Computed values

[PET-OMAD-S (machine-learned potential)] Ag3CuAl8 (C222, No. 21), (001) in-plane biaxial strain of -0.8%: V/N = 16.4 A^3/atom
[PET-OMat-S (machine-learned potential)] YInSi2O7 (C2, No. 5), -1% axial strain in the [001] direction: V/N = 12.8 A^3/atom
[DFT (PBE)] SrHfO3 (P4mm, No. 99): V/N = 14.4 A^3/atom
[AM05] Sn2PbSeTe2 (P3m1, No. 156): V/N = 30.3 A^3/atom
[DFT (PBEsol)] ZnTa2O6 (C2/m, No. 12): V/N = 12.2 A^3/atom; vs experiment: ZnTa2O6 (Pbcn): volume 11.32 Å³/atom (diffraction)
[DFT (PBE)] ScNbS3 (R-3, No. 148): V/N = 19.8 A^3/atom
[PET-OMat-S+D3(BJ) (machine-learned potential)] YSc3InN5 (Cm, No. 8), +1.2% axial strain in the [010] direction: V/N = 12.2 A^3/atom
[PBE+D3(BJ)] CdIn2Se4 (P-42m, No. 111), -3.6% axial strain in the [100] direction: V/N = 28.6 A^3/atom
[MACE-MPA-0 (machine-learned potential)] CoPtPd2Si4 (Pm, No. 6): V/N = 14.1 A^3/atom
[DFT (PBEsol)] B8 AlAs: V/N = 18.1 A^3/atom; vs experiment: AlAs (F-43m): volume 22.67 Å³/atom (diffraction)
[DFT (PBE)] Ba3ZrTi2O9 (Pmm2): V/N = 14.0 A^3/atom
[DFT (LDA)] W2SnS6 (P3m1, No. 156): V/N = 18.3 A^3/atom
[DFT (PBEsol)] ZrTi3O8 (Cm, No. 8), (010) in-plane biaxial strain of -3%: V/N = 11.6 A^3/atom
[DFT (PBEsol)] Tl5GaBi6 (I4/mmm, No. 139): V/N = 29.0 A^3/atom
[DFT (PBE)] NaGa4 (I4/mmm, No. 139): V/N = 20.9 A^3/atom; vs experiment: volume 20.17 Å³/atom (diffraction)
[PET-OMat-S (machine-learned potential)] Fe7Ru (P-6m2, No. 187): V/N = 10.8 A^3/atom
[DFT (PBEsol)] ZrSi3C2Ge2 (P3m1, No. 156), under 15 GPa: V/N = 13.4 A^3/atom
[PW91] ZrO2 (P42/nmc): V/N = 11.5 A^3/atom; vs experiment: volume 11.13 Å³/atom (diffraction)
[PET-OMat-S (machine-learned potential)] SrBiSbO6 (P312, No. 149), under 5 GPa: V/N = 15.0 A^3/atom
[SevenNet-0 (machine-learned potential)] Ba2ZrTiO6 (P4/mmm, No. 123): V/N = 14.3 A^3/atom
[DFT (PBEsol)] TaSi2C3 (P3m1), -0.5% biaxial strain in the (0001) plane: V/N = 11.5 A^3/atom
[rev-vdW-DF2] Ge8SSe3Te4 (Pm, No. 6), +0.8% axial strain in the [010] direction: V/N = 25.8 A^3/atom
[DFT (r2SCAN)] Sr2CaGa3Ge3H3 (R3, No. 146): V/N = 18.6 A^3/atom
[MACE-MPA-0 (machine-learned potential)] Sn3SiGe4 (R3, No. 146), (0001) in-plane biaxial strain of +1%: V/N = 25.5 A^3/atom
[PBE+D3(BJ)] BiSb3SeTe5 (Cm, No. 8), (100) in-plane biaxial strain of +1.2%: V/N = 31.4 A^3/atom
[revPBE+D3(BJ)] Al4Se3S (P3m1, No. 156): V/N = 23.0 A^3/atom
[PBE+D3(BJ)] Sb2BP2As (Cm): V/N = 21.8 A^3/atom
[SevenNet-0 (machine-learned potential)] La2MoFeSn2 (P-4m2, No. 115): V/N = 25.5 A^3/atom
[AM05] Fe2Co3Pt3 (P-4m2, No. 115), (001) in-plane biaxial strain of -0.8%: V/N = 12.4 A^3/atom
[PET-OMat-S (machine-learned potential)] MgZnO2 (P3m1), +2% biaxial strain in the (0001) plane: V/N = 12.5 A^3/atom
[DFT (PBEsol)] InGa3As2Sb2 (Pm, No. 6), (001) in-plane biaxial strain of -3%: V/N = 25.8 A^3/atom
[DFT (PBE)] ZrN (Fm-3m, No. 225), under 9 GPa: V/N = 11.7 A^3/atom; vs experiment: ZrN (Fm-3m) at ambient pressure: volume 11.99 Å³/atom (diffraction)